GW (G₀W₀@PBE) predicts that BaPbTi2O6 (P4mm) has a calculated VBM–CBM gap of 3.34 eV.
GGA-PBEsol gives trigonal Mo$_{2}$RuSi$_{6}$ (P$\bar{3}$m1) (pressure: 1.5 GPa) a calculated VBM–CBM gap of 0.00 eV.
r2SCAN meta-GGA predicts that hexagonal AgLi$_{2}$P (P6$_{3}$/mmc) has a calculated VBM–CBM gap of 0.00 eV.
GGA-PBEsol predicts that hexagonal aluminium nitride (P6$_{3}$/mmc) (initialized in the NiAs-type phase) has a calculated VBM–CBM gap of 4.77 eV. Experiment gives AlN (wurtzite, P63mc) a band gap of 6.2 eV (298 K).
LAK gives hexagonal FScSe$_{3}$Zn$_{2}$ (P$\bar{6}$m2) a calculated VBM–CBM gap of 1.57 eV.
GGA-PBEsol gives hcp strontium a calculated VBM–CBM gap of 0.00 eV. When Sr (Fm-3m) is measured, the band gap is 0 eV (a metal, no gap).
r2SCAN meta-GGA predicts that cubic Mn$_{4}$PdZn$_{3}$ (Im$\bar{3}$m) has a calculated VBM–CBM gap of 0.00 eV.
GGA-PBEsol gives Hg2ZnTe3 (C2) (+1% biaxial strain in the (100) plane) a calculated VBM–CBM gap of 0.27 eV.
PBE+D3(BJ) gives trigonal MgO$_{3}$Zn$_{2}$ (P3m1) (P3m1 atomic arrangement with 33% mixed pairs) a calculated VBM–CBM gap of 1.24 eV. Experiment gives MgO3Zn2 (alloy, P63mc) a band gap of 3.99 eV (film, optical transmission).
HSE06 hybrid DFT predicts that Ga5BN6 (R3) has a calculated VBM–CBM gap of 3.69 eV.
GGA-PBEsol predicts that rhombohedral C$_{5}$Hf$_{4}$W (R$\bar{3}$m) has a calculated VBM–CBM gap of 0.00 eV.
HSE06@PBE predicts that trigonal Mo$_{3}$S$_{5}$Se$_{3}$W (P3m1) (biaxially strained by +1.6% in the (0001) plane, cell otherwise fixed) has a calculated VBM–CBM gap of 1.05 eV.